DFT results

r2SCAN meta-GGA gives the (110) surface of Cu3Ga3SnSe8 [P-4] a surface energy σ of 0.45 J m⁻².

r2SCAN meta-GGA predicts that inverse spinel Zn2SnO4 [Imma, orthorhombic] has a volume of 11.6 Å^3/atom.

r2SCAN meta-GGA predicts that cubic TiRu3C [Pm-3m, cubic] has a formation enthalpy of -0.25 eV atom⁻¹.

Boltzmann equation in the hybrid HSE06 gives orthorhombic NaTa3O8 [Ibam, orthorhombic] a coherence (tunnelling) conductivity normalised to total κL at 300 K (HSE06 + BTE) of 23.39 %, a HSE06 Boltzmann-transport lattice thermal conductivity anisotropy (highest/lowest direction) at 300 K of 1.48, a lattice contribution to the thermal conductivity at 300 K, minimized over direction (Boltzmann equation, HSE06 hybrid functional) of 2.69 W/m-K, a mean ratio of phonon linewidth to phonon frequency at 300 K from the Boltzmann equation with HSE06 force constants of 3.65 % and a HSE06 lattice thermal conductivity κ_lat at 300 K, averaged over x, y and z of 3.21 W/m-K.

r2SCAN+rVV10 gives Sc2Si2O7 [P21/c] a volume of 11.3 Å^3/atom. When Sc2Si2O7 (C2/m) is measured, the volume is 11.47 Å³/atom (diffraction).

r2SCAN meta-GGA predicts that CaCr2O4 [Pnma] has a calculated density of 4.84 g/cm3, an energy above the lowest-energy combination of other phases of -67 meV per atom and an atomisation energy per atom of 5.64 eV atom⁻¹. When it is measured, the density is 4.87 g/cm³ (β).

r2SCAN meta-GGA predicts that the (10-10) trigonal Ti6Al2C surface [P-3m1, trigonal] has a vacuum work function of 4.26 eV.

r2SCAN meta-GGA gives Ti6C2N [P42/mnm] a ρph(300 K) along the best-conducting direction (r2SCAN, SOC-corrected where applicable) of 21.30 μΩ·cm.